| crystal | symmetry | system | theory | result | observed |
|---|---|---|---|---|---|
| Ba₈Ni₂Au intermetallic | C2/m, #12 | - | r2SCAN | average Bader charge of Ba 0.64 e; average Bader charge of Ni -1.63 e; average Bader charge of Au -1.82 e | - |
| TaRhPdPt | I-4m2 | - | r2SCAN | Ta-site V_zz -11.4 ×10²¹ V/m²; asymmetry parameter η of the Ta EFG tensor 0.00; modulus of the tantalum nuclear quadrupole coupling e²Qq/h 871 MHz; highest NQR transition frequency for Ta 187 MHz; Rh-site V_zz 2.47 ×10²¹ V/m²; asymmetry parameter η of the Rh EFG tensor 0.00 | - |
| SrCaAu3 | Cmcm | - | r2SCAN | 450 nm reflectance 40 %; 550 nm reflectance 49 %; 633 nm reflectance 49 %; 650 nm reflectance 50 % | - |
| orthorhombic AgInS₂ | - | - | r2SCAN | r2SCAN gap without SOC 0.97 eV | band gap = 1.98 eV (300 K, polarized electroreflectance) |
| MgPd4Pt | Cmmm | - | r2SCAN | C44 88.4 GPa; C55 73.4 GPa; C66 83.1 GPa | - |
| LaPd₂Al₂ intermetallic | I4/mmm, #139 | - | r2SCAN | average volume of lanthanum atoms by Bader partitioning 22.2 Å^3; average volume of palladium atoms by Bader partitioning 29.0 Å^3; average volume of aluminum atoms by Bader partitioning 9.5 Å^3 | - |
| Rb2UI4Cl2 | C2/m | - | r2SCAN+U | heat of formation -1.68 eV atom⁻¹ | - |
| Gd3Au3Bi4 | I-43d | - | r2SCAN+rVV10 shifted to the HSE06 gap | direct optical absorption coefficient α at λ = 589 nm 81 per μm; η_max of an ideal 0.5 μm thick solar cell (direct transitions only) 20.3 % | - |
| lanthanum ruthenium rhodium phosphide La₂RuRh₃P₄ | P4̄m2, #115 | - | r2SCAN | ε_2 at 0.5 eV excluding the intraband (Drude) term 43; ε_2 at 0.75 eV excluding the intraband (Drude) term 26; ε_2 at 1 eV excluding the intraband (Drude) term 20; ε_2 at 1.25 eV excluding the intraband (Drude) term 22; ε_2 at 1.5 eV excluding the intraband (Drude) term 22; ε_2 at 2 eV excluding the intraband (Drude) term 16 | - |
| Ca4YSe5 | I4/mmm | - | r2SCAN+rVV10 | Y-site V_zz -2.49 ×10²¹ V/m²; asymmetry parameter η of the Y EFG tensor 0.00 | - |
| CaRuIr2Ga4 | R-3m | - | r2SCAN | Ca 3d PDOS at E_F (states/eV/Ca atom) 0.17; Ru 4d PDOS at E_F (states/eV/Ru atom) 0.73; Ir 5d PDOS at E_F (states/eV/Ir atom) 0.47; Ga 4s PDOS at E_F (states/eV/Ga atom) 0.052; Ga 4p PDOS at E_F (states/eV/Ga atom) 0.17 | - |
| Mg₃IrIn intermetallic | P2₁/m, #11 | - | r2SCAN | C44 37.5 GPa; C55 18.8 GPa; C66 38.7 GPa; C15 -9.8 GPa; C25 7.1 GPa; C35 0.8 GPa | - |
| Mg1 O12 P3 Sn1 Ti1 | R3c, #161 | 119Sn Mössbauer effect | r2SCAN | Sn isomer shift relative to CaSnO₃ or SnO₂ -0.25 mm/s; ΔE_Q(Sn) -0.05 mm/s; Sn-site V_zz 0.64 ×10²¹ V/m²; asymmetry parameter η of the Sn EFG tensor 0.00 | - |
| MoPd₆Pt intermetallic | Amm2, #38 | - | r2SCAN | average Bader charge of Mo 1.10 e; average Bader charge of Pd -0.11 e; average Bader charge of Pt -0.44 e | - |
| CaMg₅Rh₂ intermetallic | Immm, #71 | - | r2SCAN | Ca 3d PDOS at E_F (states/eV/Ca atom) 0.38; Rh 4d PDOS at E_F (states/eV/Rh atom) 0.36 | - |
| thorium ruthenium iridium silicide Th₂RuIr₃Si₄ | P4̄m2, #115 | - | r2SCAN | Th 6d PDOS at E_F (states/eV/Th atom) 0.59; Th 5f PDOS at E_F (states/eV/Th atom) 0.18; Ru 4d PDOS at E_F (states/eV/Ru atom) 0.40; Ir 5d PDOS at E_F (states/eV/Ir atom) 0.29; Si 3p PDOS at E_F (states/eV/Si atom) 0.24 | - |
| Ta₂Rh₄Zn₃ intermetallic | C2/m, #12 | - | r2SCAN | C46 1.3 GPa | - |
| sodium lanthanum indium chloride Na₂LaInCl₆ | R3, #146 | - | r2SCAN+rVV10 | La-site V_zz 2.77 ×10²¹ V/m²; asymmetry parameter η of the La EFG tensor 0.00; modulus of the lanthanum nuclear quadrupole coupling e²Qq/h 13.8 MHz; highest NQR transition frequency for La 2.96 MHz; In-site V_zz 2.54 ×10²¹ V/m²; asymmetry parameter η of the In EFG tensor 0.00 | - |
| Rh₂IrPd intermetallic | R3̄m, #166 | - | r2SCAN | 450 nm reflectance 74 %; 550 nm reflectance 81 %; 633 nm reflectance 80 %; 650 nm reflectance 80 % | - |
| rubidium beryllium hafnium selenide Rb₂BeHfSe₄ | Fddd, #70 | - | r2SCAN+rVV10 | Se-site V_zz 11.9 ×10²¹ V/m²; asymmetry parameter η of the Se EFG tensor 0.31 | - |
| magnesium zinc chromium oxide MgZn₂Cr₃O₈ | R3̄m, #166 | - | r2SCAN+U | real part of the relative permittivity at 633 nm 4.1; ε″(633 nm) 0.44 | - |
| Zr₂Ir₂In intermetallic | P4/mbm, #127 | - | r2SCAN | occupation n_5p per In atom 2.3; occupied In 5p band centre relative to E_F -3.04 eV | - |
| Ca₂YZn₃ intermetallic | P4/mmm, #123 | - | r2SCAN | average Bader charge of Ca 1.29 e; average Bader charge of Y 1.48 e; average Bader charge of Zn -1.35 e | - |
| AlTiNbO6 | P42nm | - | r2SCAN | E above hull 36 meV atom⁻¹; cohesive energy of the solid 6.66 eV atom⁻¹; density 4.72 g/cm³ | - |